DFT results

Formula; Symmetry; System; Theory; Remark; Result; measured
Ga2CS; P3m1; -; LDA; -; volume 15.6 Å³ per atom; -
Ge2Si; P3m1; -; GFN1-xTB (tight binding); without LO-TO splitting; highest zone-center phonon frequency 327 cm⁻¹; -
rhombohedral GaBAs2; R3m, rhombohedral; at a pressure of 12 GPa; PBE; -; volume 16.8 Å³ per atom; -
tetragonal La2FeAlO6 (lanthanum iron aluminum oxide); P4/mmm, tetragonal; at a pressure of 10 GPa; PBE; -; "density of states within about 0.2 eV of the Fermi level 0.253 states/eV per atom; spin polarisation near the Fermi level -56.93 %"; -
monoclinic Ag2PbSnS4 (silver lead tin sulfide); C2/m, monoclinic; -0.8% uniaxial strain parallel to [100]; PET-MAD-S 1.6 (machine-learned potential); -; volume 21.2 Å³ per atom; -
CoPtNi2Si4; P21/m; +1.6% biaxial strain in the (001) plane, other dimensions held; SevenNet-0 (machine-learned potential); -; "energy relative to the unstrained cell 7.184 meV/atom; mean in-plane stress, positive in tension 5.398 GPa"; -
demicheleite-(Cl) (BiSCl); Pnma; +4.5% uniaxial strain along [001]; PET-OMat-S+D3(BJ) (machine-learned potential); -; "energy relative to the unstrained cell 1.483 meV/atom; uniaxial stress, positive in tension 0.383 GPa"; -
delafossite InCuO2; R-3m, rhombohedral; at a pressure of 1.5 GPa; r2SCAN; -; "lattice constant a 3.295 Å; lattice constant c 17.37 Å; density 6.418 g/cm³; mean distance to the nearest neighbour 1.918 Å; mean distance from the In site to its 6 nearest neighbours 2.179 Å"; InCuO2 (3-layer polytype, R-3m) at ambient pressure: a = 3.29, c = 17.39 Å (powder)
hexagonal Ca-Pt-Al compound CaPt2Al9; P6/mmm, hexagonal; (0001) in-plane biaxial strain of +2%; MACE-MPA-0 (machine-learned potential); -; "energy relative to the unstrained cell 5.326 meV/atom; mean in-plane stress, positive in tension 1.955 GPa"; -
tetragonal ordered MgSn0.5Si0.5N2; I-4, tetragonal; -; r2SCAN; without LO-TO splitting; highest zone-center phonon frequency 787 cm⁻¹; -
La2TaNbO8; C2; -; PBEsol; -; volume 13.5 Å³ per atom; -
alpha-cristobalite SiO2; P4_12_12, tetragonal; -; PBEsol; -; volume 14.9 Å³ per atom; volume 14.36 Å³/atom (301 K, diffraction)
SnO2; Fd-3m; -; HSE06@PBE; -; calculated band gap 3.23 eV; SnO2 (tetragonal, P42/mnm): band gap 3.6 eV
cubic FeCr2S4 (iron chromium sulfide); Fd-3m, cubic; +2.4% uniaxial strain parallel to [110]; HSE06; -; net magnetic moment 0.29 μB per atom; unstrained FeCr2S4 (spinel, Fd-3m): saturation moment per atom 0.227 μB
Tl8TeS3Se4; P3m1; -; MACE-MPA-0+D3(BJ) (machine-learned potential); without LO-TO splitting; highest zone-center phonon frequency 229 cm⁻¹; -
FeVOF5; P31; -; PBE+U; -; volume 13.7 Å³ per atom; -